Experimentally, InN (P63mc) has a volume of 15.39 Å³/atom (diffraction). Within PET-OMat-S+D3(BJ) (machine-learned potential), InN (space group F-43m) is found to have a mean atomic volume of 16 Å³/atom.